First-principles data

t-HfO2 was studied in WC, where its computed band gap equals 4.59 eV. Experimentally, HfO2 (amorphous) has a band gap of 5.7 eV (electron energy loss spectroscopy).

Within SevenNet-l3i5 (machine-learned potential), GaSnB2 (R-3m) (at 7.5 GPa) is found to have a volume of 12.8 Å³/atom.

Within LDA, Pd3Li2SSe8 (R-3m) is found to have a density of states within about 0.4 eV of the Fermi level of 0.451 states/eV per atom.

Within LDA, Ni2SSe (P-4m2) is found to have a density of states within about 0.4 eV of the Fermi level of 1.032 states/eV per atom.

Within PBE, the scandium indium aluminum oxide ScIn2AlO6 (Cm) (ε_[100] = -1%, uniaxial) is found to have a longest distance from In to its first shell of neighbours of 2.309 Å and a mean transverse strain of 0.279 %.

VSi5C6 (P-4m2) was studied in PET-OMAD-S (machine-learned potential), where its elastic constant C44 equals 127.7 GPa.

the tantalum tungsten nitride TaWN2 (P3m1) ((0001) biaxial strain, ε = -1.6%) was studied in PBE, where its lattice constant a equals 3.003 Å, its lattice constant c equals 12.64 Å, its density equals 13.21 g/cm³, its mean distance to the nearest neighbour equals 1.984 Å, its shortest distance from W to its first shell of neighbours equals 1.964 Å and its longest distance from W to its first shell of neighbours equals 2.101 Å.

Within HSE06@PBE, ordered Ge1.5Si1.5N4 (R3) (ε_[0001] = -1.2%, uniaxial) is found to have a computed band gap of 4.61 eV.

Within PBEsol, elpasolite Cs2LiYCl6 (Fm-3m) (+2% uniaxial strain along [110], other dimensions held) (remark: doubtful) is found to have a hole mass (harmonic mean over directions) of 1.542 m_e.

Within PBEsol, AuCu3-type Sn3Y (ε_[111] = -1.2%, uniaxial) is found to have a lowest optical phonon at the zone centre (negative if imaginary) of 75.74 cm⁻¹.

Within PBEsol, NaCd4P3 (R-3m) is found to have an energy of formation of -0.15 eV/atom.

Within LDA, dhcp Pd is found to have a volume of 14.1 Å³/atom. When Pd (Fm-3m) is measured, the volume is 14.71 Å³/atom (diffraction).

Within MACE-MPA-0 (machine-learned potential), the copper zinc tin oxide Cu2ZnSnO4 (P-3m1) ((0001) biaxial strain, ε = -1.6%) is found to have a volume of 13.4 Å³/atom.

Within PBE, Ti4IrPd3 intermetallic (P4/mmm) is found to have a computed band gap of 0.00 eV.

tetragonal PtS was studied in r²SCAN, where its computed smallest direct gap equals 0.700 eV. As measured, PtS (P42/mmc) has an optical gap of 0.8 eV (tetragonal, B17, polycrystal).

B1 HfN was studied in PET-OMAD-S (machine-learned potential), where its shear modulus (Hill average) equals 160.5 GPa, its Young's modulus (Hill average) equals 400.3 GPa, its elastic constant C11 equals 583.1 GPa, its elastic constant C12 equals 104.1 GPa, its elastic constant C44 equals 122.2 GPa and its Poisson's ratio (Hill average) equals 0.247. Experiment gives it a shear modulus of 174 GPa (rock salt), a Young's modulus of 420 GPa (ceramic, 298 K, 5% porosity), a C11 of 679 GPa (295 K, neutron scattering), a C12 of 119 GPa (295 K, neutron scattering), a C44 of 150 GPa (rock salt) and a Poisson's ratio of 0.25 (cubic).

Ni (Fm-3m) was studied in PBE, where its density of states within about 0.2 eV of the Fermi level equals 1.695 states/eV per atom, its mean Fermi velocity equals 2.758 10⁵ m/s, its spin polarisation near the Fermi level equals -79.49 %, its shear modulus (Hill average) equals 93.83 GPa, its Young's modulus (Hill average) equals 242.9 GPa and its elastic constant C11 equals 274.3 GPa. Experimentally, Ni (Fm-3m) has a shear modulus of 79.3 GPa (polycrystal), a Young's modulus of 207 GPa (bulk) and a C11 of 246.5 GPa (fcc).

ordered Si0.5Ge0.5 (R-3m) was studied in HSE06@PBE, where its computed band gap equals 0.95 eV. Experimentally, Si0.5Ge0.5 (alloy, amorphous) has an optical gap of 1.45 eV (film, hydrogenated a-Si,Ge:H, about 50 at.% Ge, glow discharge, Tauc plot).

Co4NiSi10 (C2/m) was studied in r²SCAN, where its density of states within about 0.4 eV of the Fermi level equals 0.261 states/eV per atom.

Within PET-MAD-S 1.6 (machine-learned potential), ordered Ta0.5Nb0.5As0.375P0.625 (Pm) is found to have a bulk modulus of 167 GPa.

ordered Hf0.5Zr0.5GeO4 (C2/m) was studied in WC (remark: doubtful: it includes the strain energy of another functional's geometry), where its energy of formation equals -2.62 eV/atom.

A nanosheet of PtSSe was studied in PBEsol, where its computed band gap equals 1.50 eV.

the ytterbium silicide YbSi (Cmcm) was studied in r²SCAN, where its lowest optical phonon at the zone centre (negative if imaginary) equals 84.48 cm⁻¹.

Within PBEsol, ordered In0.5Ga0.5As0.875Sb0.125 (Amm2) (-2.4% axial strain along [100] at fixed cross-section) is found to have a mean distance to the nearest neighbour of 2.506 Å, a shortest distance from Ga to its first shell of neighbours of 2.459 Å and a longest distance from Ga to its first shell of neighbours of 2.580 Å.

Ta2O5 (Pmmn) (-1.5% biaxial strain in the (010) plane) was studied in PBE (remark: doubtful), where its mean electron mass equals 0.43 m_e.

Within r²SCAN, NbTaCN (R3m) ([1-100]–[0001] shear strain: +4.5%) is found to have a density of states within about 0.2 eV of the Fermi level of 0.270 states/eV per atom, a mean Fermi velocity of 8.041 10⁵ m/s, an energy relative to the unstrained cell of 13.34 meV/atom and a shear stress of 8.672 GPa.

Within PBE+D3(BJ), ordered WS1.5Se0.5 (Cm) (at p = 1 GPa) is found to have a computed band gap of 0.81 eV.

Within PBEsol, the potassium lanthanum tin oxide KLaSn2O6 (I-42m) is found to have an energy of formation of -2.19 eV/atom.

the magnesium cadmium selenide MgCd2Se3 (P21) (+1% axial strain along [010] at fixed cross-section) was studied in HSE03, where its computed band gap equals 1.96 eV.

Within PBEsol, vacancy-ordered double perovskite SnCs2Cl6 (Fm-3m) is found to have a mean electron mass of 0.55 m_e.

VMn3O8 (Pmmm) (+1% biaxial strain in the (010) plane) was studied in LDA, where its net moment equals 0.28 μB/atom.

Within r²SCAN, K3Sb2Cl9 (P321) ((0001) biaxial strain, ε = +1.5%) is found to have a strain normal to the (0001) plane of -0.999 %.